DFT results

Formula	Space group	System	Functional	Remark	Cell volume per atom [Å³/atom]	measured
InTi2N MAX phase	-	ε_[1-100] = -0.8%, uniaxial	r²SCAN	-	14.3	-
SnCo2Ni5	I4/mmm	P = 5 GPa	HSE03	doubtful	11.7	-
La8P3NS3	R-3m	-	r²SCAN	-	27.4	-
Cu3Hg4	I4/mmm	-	HISS	doubtful: it relaxed to a cell whose proportions differ from the given one's by over 8%	17.4	-
Y4Al5Zn	Amm2	-0.5% uniaxial strain along [100]	r²SCAN	-	22.3	-
Pb2SrSb2	R-3m	-	LAK	-	38.8	-
Pd2Ba3P4	C2/m	-	PET-OMat-S (machine-learned potential)	-	24.4	-
Zr3Ca4O10	I4/mmm	P = 6 GPa	HSE	-	13.5	-
Pb2CGe	R3m	ε_[0001] = -0.75%, uniaxial	r²SCAN	-	25.1	-
Ga4B3Sb7	R3	-	HSE	-	23.6	-
AuNiGa2	P3m1	-	GGA-PBEsol	-	15.0	-
La3BaTe4	Cmmm	-	r²SCAN	-	36.1	-
AuFeY2	P4/mmm	+0.75% equibiaxial strain in (001)	GGA-PBEsol	-	20.4	-
ZnOsMnMo	F-43m	-	MACE-MPA-0 (machine-learned potential)	-	14.1	-
MnTiTe4	P-3m1	-1.5% equibiaxial strain in (0001)	r2SCAN+rVV10	doubtful	27.0	-
C14H4Te12	P-1	P = 4.5 GPa	r2SCAN+rVV10	-	17.4	-
Na2CdGeS4	I-42m	-	GGA-PBEsol	-	24.7	-
Al8Ni2Rh4PtIr	Imm2	-	SOGGA	-	13.0	-
IrNiAg3Ru2	Cm	-	GGA-PBEsol	-	14.5	-
GaAl	R-3m	-1.5% equibiaxial strain in (0001)	MACE-MPA-0 (machine-learned potential)	-	17.1	-
coronene (C24H12)	-	P = 3 GPa	PET-OMAD-S+D3(BJ) (machine-learned potential)	-	8.0	C24H12 (P21/c) at ambient pressure: volume 9.85 Å³/atom (diffraction)
NbSeS	P-3m1	ordered, space group P-3m1, 12% unlike pairs	r2SCAN+D3(BJ)	-	20.5	-
Co3ZrGe2Si2	Pm	-	GGA-PBEsol	-	13.4	-
Ti3NbMn4	Fmmm	-	r²SCAN	-	13.3	-
NaSbS2	C2/m	-	WC	-	22.5	NaSbS2 (P-1): volume 23.95 Å³/atom (diffraction)
Ni5Fe3	R-3m	+1.6% equibiaxial strain in (0001)	PET-OMat-S (machine-learned potential)	-	11.4	-
ScNiO3	R3c	-	r²SCAN	-	10.1	-
SnTi8GeN4O2	Imm2	-1.2% equibiaxial strain in (001)	PET-MAD-S 1.6 (machine-learned potential)	-	11.5	-
wurtzite-derived TiZnN2	-	-	r²SCAN	-	12.0	-
Li3Sn	Fm-3m	-	OFR2	-	17.3	-
Ru3Ge	Fm-3m	-	GAM	-	14.1	-
CdK2GeO4	I-4	-	GGA-PBEsol	-	16.6	-